First-principles data

Within GGA-PBEsol, VTaSe$_5$ (space group I4mm) is found to have a density of states within about 0.2 eV of the Fermi energy of 0.666 states/eV per atom. Within DFT-LDA, Sn2Se3Te (space group Pmn21) is found to have a density of states within about 0.4 eV of the Fermi energy of 0.243 states/eV per atom. Within GGA-PBE, WTi (space group Pm$\bar{3}$m) (+0.5% equibiaxial strain in (001)) is found to have a cell volume per atom of 16.1 Å³ per atom. ZnCuLi$_6$ (space group P$\bar{6}$m2) was studied in GGA-PBEsol, where its density of states within about 0.2 eV of the Fermi energy equals 0.398 states/eV per atom. Ni$_2$TaHf$_2$Si$_3$ (space group Cm) (-1.6% equibiaxial strain in (001)) was studied in GGA-PBE, where its density of states within about 0.4 eV of the Fermi energy equals 0.431 states/eV per atom. Within RPBE, Mn$_5$O$_8$ (space group C2/m) is found to have a maximum atom-resolved spin moment of 3.460 μ_B. In experiments on it, the ordered moment is 3.8 μB (for Mn, give or take 0.2, the largest of three sites, at 9 K, by neutron diffraction, on a powder). Within PET-OMat-S (machine-learned potential), Sr$_{2}$AgCrO$_{4}$ (space group P4/mmm, No. 123) (remark: not the ground state) is found to have a cell volume per atom of 14.9 Å³ per atom. Within PBE+U, VSr$_2$Si$_2$O$_8$ (space group P4bm) is found to have a maximum atom-resolved spin moment of 1.040 μ_B. cubic perovskite SnPbO$_3$ (pressure: 5 GPa) was studied in GGA-PBE, where its isotropic shear modulus μ (Hill approximation) equals 88.39 GPa, its E$_{VRH}$ equals 223.0 GPa, its elastic modulus C$_{11}$ equals 280.1 GPa, its elastic modulus C$_{12}$ equals 93.81 GPa and its elastic modulus C$_{44}$ equals 85.36 GPa. Within DFT-LDA, MgO (space group Fm-3m) (remark: doubtful: it includes the strain energy of another functional's geometry) is found to have an E$_{form}$ of -3.06 eV atom⁻¹. When it is measured, the formation enthalpy is -601.7 kJ/mol, or -3.1181 eV/atom (298 K, coarse-crystalline). Within PET-MAD-S 1.6 (machine-learned potential), SnGe$_9$ (space group Imm2) is found to have an elastic Debye temperature θ$_D$ of 289.8 K. Within vdW-DF-C09, Ti3Al3C5 (space group P63/mmc) is found to have a density of states within about 0.4 eV of the Fermi energy of 0.135 states/eV per atom. Re$_3$WO$_{12}$ (space group Pmm2) was studied in rVV10, where its cell volume per atom equals 12.6 Å³ per atom. PbZnCdSn2S5 (space group I4mm) was studied in GGA-PBE, where its computed energy band gap equals 0.00 eV. Within RPBE, wurtzite AlAs (space group P6$_3$mc) (uniaxial strain ε = -3.6% along [11$\bar{2}$0]) is found to have a lowest q = 0 optical phonon frequency ν$_{opt}$ (minus sign if imaginary) of 70.38 cm-1 and an orientationally averaged electronic relative permittivity ε$_r$,∞ of 9.295. Experiment gives unstrained AlAs (zinc-blende, F-43m) an electronic permittivity of 8.2. Al4Se3S (space group P3m1) (+1.6% biaxial strain in the (0001) plane, other dimensions held) was studied in PBE+D3(BJ), where its strain energy E$_s$ equals 4.370 meV per atom and its average in-plane stress (tensile positive) equals 1.853 GPa. Within GGA-PBE, BiInO$_2$ (space group P4mm) is found to have a ρ of 7.661 g/cm^3, a mean nearest-neighbour (NN) spacing of 2.281 Å, a unit-cell edge length a of 3.918 Å, a cell length c of 5.025 Å and an average In-site bond length (4 nearest neighbors) of 2.334 Å. Within GGA-PBE, rock salt CaSe (space group Fm$\bar{3}$m) is found to have a hole eff. mass (directional harmonic avg.) of 0.406 mₑ. An isolated sheet of InSbTe$_3$ (ε$_{biax}$ = +3% in plane) was studied in GGA-PBE, where its strain energy E$_s$ equals 10.97 meV per atom and its average in-plane stress (tensile positive) equals 1.892 N/m. Within MACE-MPA-0 (machine-learned potential), FeCoNi2 (space group Pmm2) is found to have a cell volume per atom of 11.2 Å³ per atom. Within GGA-PBEsol, Sn$_2$Zr$_3$Ba$_3$C$_2$ (space group P$\bar{4}$m2) is found to have a cell volume per atom of 24.8 Å³ per atom. Ge$_3$Si$_3$N$_8$ (space group Pm) (uniaxial strain ε = -1.5% along [010]) was studied in DFT-LDA, where its computed energy band gap equals 3.49 eV. CrCsP$_2$Se$_7$ (space group C2) (uniaxial strain ε = +1% along [100]) was studied in MACE-MPA-0 (machine-learned potential), where its strain energy E$_s$ equals 0.346 meV per atom and its uniaxial stress σ (positive in tension) equals 0.355 GPa. Within r²SCAN, La$_2$BeSb$_2$Te (space group P$\bar{6}$m2) (pressure: 3 GPa) is found to have a hole eff. mass (directional harmonic avg.) of 0.440 mₑ. GeSi$_2$N$_4$ (space group R3m) (uniaxial [0001] strain of +3%, laterally clamped) was studied in GGA-PBE, where its ε(0) equals 14.7. AlInGa6P2As6 (space group Cm) (+0.75% shear strain between [100] and [010]) was studied in DFT-LDA, where its mean nearest-neighbour (NN) spacing equals 2.401 Å, its shortest Al nearest-neighbour distance equals 2.389 Å and its distance from Al to its farthest first-shell neighbor equals 2.451 Å. Within GGA-PBEsol, Ag2GaAlS4 (space group I-4) (+0.8% biaxial strain in the (001) plane) is found to have a lowest q = 0 optical phonon frequency ν$_{opt}$ (minus sign if imaginary) of 35.06 cm-1. stannite Cu2HgGeS4 (space group I-42m) (+2.25% biaxial strain in the (001) plane, other dimensions held) was studied in SevenNet-0+D3(BJ) (machine-learned potential), where its lowest q = 0 optical phonon frequency ν$_{opt}$ (minus sign if imaginary) equals 46.64 cm-1. Within r²SCAN, tetragonal WO$_3$ (space group P4/nmm) is found to have an energy difference ΔE with respect to the P$\bar{4}$21m phase of 4.12 meV per atom. Within CHGNet 0.3.0 (machine-learned potential), AuCa$_2$As (space group Fm$\bar{3}$m) (+3% (110) biaxial strain, out-of-plane dimension fixed) is found to have a lowest q = 0 optical phonon frequency ν$_{opt}$ (minus sign if imaginary) of -28.07 cm-1. Within GGA-PBEsol, Zr$_2$PbSrO$_6$ (space group Pmm2) (+1.6% (010) biaxial strain, out-of-plane dimension fixed) (remark: doubtful) is found to have an electron effective mass m* of 1.30 mₑ. RuCoNa$_2$O$_4$ (space group C2/m) (+1.6% equibiaxial strain in (100)) was studied in GGA-PBE, where its distance from Co to its farthest first-shell neighbor equals 2.168 Å and its strain perpendicular to the (100) plane equals -1.167 %.